Crystal, Symmetry, Case, Functional, Remark, Result, experiment
HfSnO4, "I-4m2, no. 119", (110)-plane biaxial strain: +1.6%, PBEsol, without LO-TO splitting, highest zone-center phonon 706 cm⁻¹, -
cubic perovskite cesium magnesium chloride, "Pm-3m, no. 221", -, SevenNet-0 (machine-learned potential), -, lowest optical phonon at the zone centre (negative if imaginary) 65.73 cm⁻¹, -
strontium carbonate (SrCO3), "C2/m, no. 12", -, HSE06, -, calculated smallest direct gap 6.206 eV, -
nickel niobate (NiNb2O6), "C2/m, no. 12", -, PET-OMat-S (machine-learned potential), -, lowest optical phonon at the zone centre (negative if imaginary) -104.0 cm⁻¹, -
alpha-SnS, Pnma, -2% biaxial strain in the (100) plane, PET-OMAD-S (machine-learned potential), doubtful: it relaxed to a cell whose proportions differ from the given one's by over 8%, volume 22.7 Å³ per atom, unstrained SnS (Pnma): volume 24.54 Å³/atom (diffraction)
wurtzite beryllium selenide, -, (11-20)-plane biaxial strain: -1.5%, PBEsol on HSE06 bands with spin–orbit coupling, doubtful, "electron mobility at 300 K (mean over directions) 238.9 cm²/(V s); electron mobility at 300 K (in the strained plane, on average) 99.82 cm²/(V s); electron mobility at 300 K (normal to the strained plane) 517.2 cm²/(V s); hole mobility at 300 K (normal to the strained plane) 264.7 cm²/(V s)", -
InAlS2, "Cm, no. 8", -, rVV10, -, bulk modulus 25 GPa, -
BaIrF6, R-3m, "+1.5% biaxial strain in the (11-20) plane, other dimensions held", r²SCAN, "doubtful: the cells may be in different spin or electronic states, so their differences needn't come from the stated change", lowest optical phonon at the zone centre (negative if imaginary) -348.7 cm⁻¹, -
Zr2Sn, "I4/mcm, no. 140", -, AM05, -, formation energy -0.50 eV per atom, -
LiCdInSe3, "P1, no. 1", -, HSE06, -, lattice constant a 14.11 Å; lattice constant b 4.237 Å; lattice constant c 6.027 Å; density 4.799 g/cm³; mean distance to the nearest neighbour 2.562 Å; mean distance from Cd to its 4 nearest neighbours 2.660 Å, -
gold cyanide (AuCN), "R3m, no. 160", -, GW (G0W0@r2SCAN), -, calculated band gap 5.57 eV, -
MoSn2, I4/mcm, -, PET-OMAD-S (machine-learned potential), -, shear modulus (Hill average) 69.28 GPa; Young's modulus (Hill average) 175.5 GPa; elastic constant C11 216.5 GPa; elastic constant C12 69.55 GPa; elastic constant C13 80.22 GPa; elastic constant C33 237.2 GPa, -
Ca2MgRu2, "Immm, no. 71", -, LDA, doubtful: it includes the strain energy of another functional's geometry, formation energy 0.06 eV per atom, -
Ag2ScAlO4, "P-3m1, no. 164", 1:1 superlattice, r²SCAN, -, electron effective mass 0.51 electron masses, -
CsCl-type MgLa, -, -, LDA, -, volume 29.8 Å³ per atom, volume 31.29 Å³/atom (diffraction)
MnZn2CoSe4, "P-42m, no. 111", uniaxially strained by +0.75% along [001], HSE06, -, lattice constant a 5.788 Å; lattice constant c 5.827 Å; density 4.769 g/cm³; mean distance to the nearest neighbour 2.522 Å; shortest distance from Se to its first shell of neighbours 2.515 Å; longest distance from Se to its first shell of neighbours 2.545 Å, -